DFT results

MnP-type palladium monosilicide (110) surface [Pnma], 4.4 Å thick film by GGA-PBEsol (remark: doubtful) -> electronic DOS in a window of about ±0.2 eV centered on the Fermi energy 0.380 states/eV per atom
CsH2N [P1] by HSE -> calculated largest gap near EF 3.133 eV, calculated HOMO-LUMO energy gap ΔEHL 3.133 eV
CaNiAsN [P4/nmm] by GGA-PBEsol -> electronic DOS in a window of about ±0.4 eV centered on the Fermi energy 0.371 states/eV per atom
Na2LiCa6N3Te3 [C2/m] by HSE -> calculated band-gap energy 1.2 eV
Ag8Y (110) surface [I4/mmm], 12.4 Å thick film by SCAN+rVV10 -> electronic DOS in a window of about ±0.2 eV centered on the Fermi energy 0.423 states/eV per atom
Al2ZnCu4Mn [P4/mmm], neutral copper vacancy, supercell size: 32 atoms, reference: pure elements by GGA-PBEsol -> formation energy E_f 0.9 eV
BiCuBa [P-6m2], cadmium dopant on a copper site, 1/8 substitution by PET-MAD-S 1.6 (machine-learned potential) -> energy of substitution 0.0 eV
cadmium(II) oxide (0001) surface [P63/mmc], 9.5 Å thick film by LDA -> calculated direct band gap 0.289 eV [experiment: bulk CdO (Fm-3m): smallest direct gap 2.28 eV (100 K, thermoreflectance)]
Sc3HfC2S2 [P3m1], Se substituting for S (next to 3 Hf and 3 Sc), 1 in 8 by HSE -> energy of substitution 0.7 eV
beta-indium(II) selenide, molybdenum dopant on an indium site, 1/16 substitution by r²SCAN+D3(BJ) -> M_tot per cell 3 Bohr magnetons, maximum spin magnetic moment on a single atom 2.083 Bohr magnetons
nickel(II) pyrovanadate [C2/m] by r²SCAN+rVV10 -> maximum spin magnetic moment on a single atom 1.661 Bohr magnetons
Fe2P-type Pt2Ge [P-62m] by r²SCAN -> K0 192 GPa
Al2Ag2La (100) surface [I4/mmm], 4.5 Å thick film by MACE-MPA-0 (machine-learned potential) -> γ_surf 0.9 J/m²
Re3TaS4Te4 [R3m], antimony dopant on a sulfur site (next to 3 Re), 1/16 substitution by HSE -> electronic DOS in a window of about ±0.4 eV centered on the Fermi energy 0.286 states/eV per atom
CoCr2SSe3 [P1], neutral Se vacancy (site 2 of 3), 28-atom cell, from the pure elements by GGA-PBEsol (remark: doubtful) -> formation energy E_f 2.2 eV
AlTa2Ti2C3 [P3m1], nitrogen dopant on a carbon site (site 2 of 6), 16.7% N doping by r²SCAN -> electronic DOS in a window of about ±0.4 eV centered on the Fermi energy 0.308 states/eV per atom